ScBr2I in C2/m, no. 12 by r2SCAN+D3(BJ) => formation energy per atom -2.0 eV atom⁻¹
tetragonal Fe2B in I4/mcm by PBEsol => density of states within about 0.2 eV of the Fermi energy 0.826 states/eV per atom, spin polarisation near the Fermi level -11.97 %, largest local spin magnetic moment μ_spin 1.751 μB [experimental value: ordered moment 1.9 μB (tetragonal CuAl2-type, for Fe)]
nickel cobalt sulfide in I41/amd, no. 141 by PBEsol+DMFT => largest local d moment surviving at long times in the paramagnet 0.120 μB, maximum instantaneous local moment of a d shell 1.347 μB
Co4YBaP4 in P4/mmm, no. 123 by LDA (remark: doubtful: the cells may be in different spin or electronic states, so their differences needn't come from the stated change) => density of states within about 0.4 eV of the Fermi energy 0.769 states/eV per atom
Zn2AgPd8 in C2/m, no. 12 by r2SCAN => lattice constant a 13.78 Å, b 3.961 Å, unit-cell parameter c 6.299 Å, density ρ 11.11 g/cc, average nearest-neighbour interatomic distance 2.640 Å, ∠(a, c) of the conventional cell 108.5 degrees
Ga6NiCo5, thin (010)-oriented layer, slab thickness ca. 12 Å, Miller indices {110} in the underlying cubic lattice, Fe substitution at the outermost Co positions by r2SCAN (remark: doubtful) => vacuum work function 4.5 eV
Hf3ZrS4Te4 in Pm by HSE06+D3(BJ) => density of states within about 0.4 eV of the Fermi energy 0.101 states/eV per atom
CdZnO2 in Cmc21 by r2SCAN+D3(BJ) => cell volume per atom 13 Å^3/atom
Heusler AlCo2Ti in Fm-3m, no. 225 by r2SCAN => density of states within about 0.4 eV of the Fermi energy 0.351 states/eV per atom, spin polarisation near the Fermi level 83.89 %, largest local spin magnetic moment μ_spin 0.817 μB [experimental value: ordered moment 0.35 μB (for Co)]
Mo2NbTi in Fm-3m, no. 225, neutral Ti-on-Nb antisite defect, 32-atom supercell by PBEsol => density of states within about 0.4 eV of the Fermi energy 1.167 states/eV per atom
D022 tantalum trialuminide in I4/mmm, no. 139, Mn substituting for Ta, 20% Mn-doped by HSE06 => density of states within about 0.4 eV of the Fermi energy 0.150 states/eV per atom, spin polarisation near the Fermi level -22.88 %, M_tot per cell 2.696 μB, largest local spin magnetic moment μ_spin 3.636 μB
MnScGe in P31m, no. 157 by r2SCAN => lattice constant a 6.845 Å, unit-cell parameter c 3.884 Å
Sn2Au4La3 in C2/m, no. 12 by PET-OMat-S (machine-learned potential) (remark: without LO-TO splitting) => maximum zone-center phonon frequency (no LO-TO splitting) 156 cm⁻¹
Rh2Ta in Cmmm, no. 65, (010) slab, 6.0 Å slab by r2SCAN => density of states within about 0.2 eV of the Fermi energy 0.568 states/eV per atom
Ru4Cu3O12 in Im-3, S substituting for O, 1 in 24 by r2SCAN => density of states within about 0.4 eV of the Fermi energy 0.657 states/eV per atom
Ba3FeO4 in R-3c, neutral O vacancy (next to 1 Fe), 32-atom cell by HSE06 => mean outward relaxation of the nearest neighbours around the defect 0.304 Å, displacement d_max of the most displaced host atom 0.304 Å
Al4NiCoRu2 in P4/mmm, no. 123, Pd substituting for Ru (site 1 of 2), on 1 of 8 sublattice sites by PBEsol => lattice constant a 4.130 Å, unit-cell parameter c 5.819 Å, mean dopant–neighbour distance over the 8 closest atoms 2.582 Å, ΔV_atom/V_atom 0.535 %
Au8CuGe2 in C2/m by PBEsol => minimum optical phonon frequency ω_min at the Γ point (imaginary modes negative) 26.00 cm⁻¹
Ge4Bi3InTe10 in Pm, no. 6 by LDA => density of states within about 0.4 eV of the Fermi energy 0.247 states/eV per atom
PbCdAsP in Cc, no. 9, (010) slab, 4.3 Å slab by PBEsol => IP 5.2 eV
PbY7Ca4O16 in Cm, no. 8, close dopant pair by HSE06 => calculated maximum gap around the Fermi energy 2.698 eV, calculated ε(lowest unoccupied) − ε(highest occupied) 2.698 eV, pair association energy (negative favors association) -0.869 eV
Ag2Pd in I4/mmm, no. 139, (001) slab, 11.8 Å slab by HSE06 => calculated band gap Eg 0.0 eV
AlGa7Se6S2 in P3m1, no. 156, neutral Se-site vacancy (site 6 of 6), 48-atom host supercell, chemical potentials taken from the elemental phases by rVV10 => E_form 2.6 eV
ScPtIn2 in Cmcm by PET-MAD-S 1.6 (machine-learned potential) => VRH shear modulus G 25.11 GPa, Young's modulus E in the Hill approximation 69.04 GPa, VRH Poisson's ratio 0.375, longitudinal sound speed in the polycrystalline material 3.651 km s⁻¹, transverse sound velocity vt of the polycrystalline aggregate 1.633 km s⁻¹, θD from the mean sound velocity 199.7 K